First-principles data

formula & symmetry & system & method & calculated minimum vertical band gap [eV] & measured \\
\hline
potassium tantalate (KTaO$_3$) & Pm-3m, No. 221 & +3% strain along the [110] axis, no transverse cell relaxation & HSE06@PBE & 4.379 & unstrained KTaO3 (Pm-3m): smallest direct gap 4.35 eV (single crystal, spectroscopic ellipsometry) \\
1T-PtS2 & P-3m1 & on the lattice of PtSe2 & SCAN & 0.835 & - \\
SnMg$_2$GeO$_6$ & R3, No. 146 & same cell size and shape as Mg$_2$TiGeO$_6$ & HSE06 & 5.240 & - \\
chromium disilicide (CrSi$_2$) & P6$_4$22, No. 181 & -0.75% (0001) biaxial strain & GW (G0W0@PBE) & 0.696 & unstrained CrSi2 (P6222): smallest direct gap 0.67 eV (optical absorption) \\
2H-silicon carbide & - & -0.75% (0001) biaxial strain & LAK & 5.038 & unstrained SiC (cubic, F-43m): smallest direct gap 6.0 eV (300 K) \\
phenacite-type germanium nitride & - & - & HSE06@PBE & 3.430 & - \\
copper niobium oxide (CuNbO$_3$) & R-3c, No. 167 & +1% (0001) biaxial strain & HSE06 & 1.405 & unstrained CuNbO3 (C2/m): smallest direct gap 2.09 eV (powder, diffuse reflectance) \\
ordered Sc$_{0.8}$In$_{0.2}$N & R-3m, No. 166 & -1% (0001) biaxial strain & PBE & 1.343 & - \\